With r2SCAN+U, we obtain for orthorhombic Mn2FrF6 [Imma, #74] a volume of 16.7 Å³ per atom.

Calculations on MnPdF6 [R-3] with r2SCAN+U yield a volume of 12.4 Å³ per atom.

With DFT (r2SCAN), we obtain for CaNiN [P4/mmm] a volume of 14.8 Å³ per atom. Experimentally, CaNiN (P42/mmc) has a volume of 14.98 Å³/atom (diffraction).

Calculations on cesium silver antimony chloride double perovskite with revTPSS yield a volume of 31.0 Å³ per atom. As measured, it has a volume of 30.32 Å³/atom (213 K, diffraction).

With DFT (r2SCAN), we obtain for tetragonal Mn3As [I4/mmm, #139] a volume of 14.0 Å³ per atom.

With DFT (r2SCAN), we obtain for tetragonal NpCu2BiO2S2 [P4mm, #99] a volume of 16.0 Å³ per atom.

With r2SCAN+rVV10, we obtain for hcp thulium [P6_3/mmc, #194] a volume of 30.0 Å³ per atom. In experiments on it, the volume is 30.10 Å³/atom (diffraction).

Calculations on monoclinic Ba4GeO [C2/c, #15] with DFT (r2SCAN) yield a volume of 44.3 Å³ per atom.

With r2SCAN+U, we obtain for orthorhombic AlCoF5 [Immm, #71] a volume of 11.6 Å³ per atom.

With DFT (r2SCAN), we obtain for orthorhombic Zr6BCl14 [Cmce, #64] a volume of 25.3 Å³ per atom. In experiments on it, the volume is 24.75 Å³/atom (diffraction).

With r2SCAN+rVV10, we obtain for triclinic C20H22F6S2Sb [P-1, #2] a volume of 9.6 Å³ per atom.

Calculations on Ca4AgZn2 [I4/mmm] with DFT (r2SCAN) yield a volume of 28.3 Å³ per atom.

Calculations on monoclinic SnPaLi2Se4 [P2/m, #10] with DFT (r2SCAN) yield a volume of 24.6 Å³ per atom.

With DFT (r2SCAN), we obtain for monoclinic TcMnMg2N4 [P2, #3] a volume of 9.5 Å³ per atom.

Calculations on Co3CrS4 [Cm] with DFT (r2SCAN) yield a volume of 18.2 Å³ per atom.

Calculations on RbKBiF6 [P-31c] with DFT (r2SCAN) yield a volume of 21.7 Å³ per atom.